Crystal, Space group, System, Theory, Remark, Computed VBM–CBM gap [eV], measured
fcc Ca, Fm-3m, +1.5% uniaxial strain along [111], SCAN, -, 0.00, "unstrained Ca (Fm-3m): band gap 0 eV (a metal, no gap)"
trigonal silver fulminate (AgNCO), -, at 12 GPa, r2SCAN, -, 3.22, -
trigonal Mg2CdO3, P-3m1, at 4 GPa, HSE12, -, 4.30, -
monoclinic alumina (Al2O3), C2/m, in the Ga2O3 lattice, evGW0@r2SCAN, -, 6.63, "unstrained Al2O3 (θ, C2/m): band gap 7.4 eV"
monoclinic MgPbSn2Te4, P2/m, -, HSE06, doubtful: so small a gap may close between the k-points, 0.09, -
monoclinic MgZn3S2Te2, C2, "ε = +1.6% along [100], all other strain components zero", HSE06, -, 2.55, -
In2Ga2BN5, R3m, -, HSE06, -, 1.49, -
trigonal NbPd2P2, P-3m1, -, HSE06, -, 0.00, -
tetragonal TmBi2O4Br, P4/mmm, (001)-plane biaxial strain: -1.5%, HSE06, -, 0.00, -
Cu2CdSnS2Se2, C2, +0.75% biaxial strain in the (001) plane, HSE06, -, 0.92, -
hexagonal NaBeAs, P6_3/mmc, -, HSE12s, -, 1.97, -
hexagonal Mg2ZnS3, P6_3/mcm, -, PBEsol+U, -, 2.38, -
monoclinic Ag2ZnGeS3Te, Cm, in the Ag2ZnSnS3Te lattice, HSE06, -, 0.98, -
tetragonal NbRu2Pt, P4/mmm, shear strain of +2.25% between the [100] and [001] directions, HSE06, -, 0.00, -
calcium oxide (CaO), -, shear strain of +1.5% between the [110] and [001] directions, LDA, -, 3.45, "unstrained CaO (rock-salt, Fm-3m): band gap 7.09 eV"
rhombohedral Al4BP4Sb, R3m, at 3 GPa, HSE06, -, 0.00, -
AlBN2, Pm, +0.75% biaxial strain in the (100) plane, HSE06, -, 2.63, -
tetragonal Ag4Au4Ge, I4/mmm, -, r2SCAN, -, 0.00, -
rhombohedral KFeF6, R-3m, -, GW (G0W0@r2SCAN), -, 5.45, -
trigonal SnGe3Si8, P3m1, -, HSE06, -, 0.53, -
monoclinic Cu2SiS3, -, shear strain of +1.8% between the [010] and [100] directions, ωB97X, -, 7.49, unstrained Cu2SiS3 (Cc): band gap 2.56 eV (powder)
tetragonal TiW3, P4/mmm, -, PBEsol+DMFT, -, 0.00, -
WFe2Ni, P4/mmm, at 2.5 GPa, AM05, -, 0.00, -
monoclinic Al2Ga3Sb2As3, Cm, -, r2SCAN, -, 0.97, -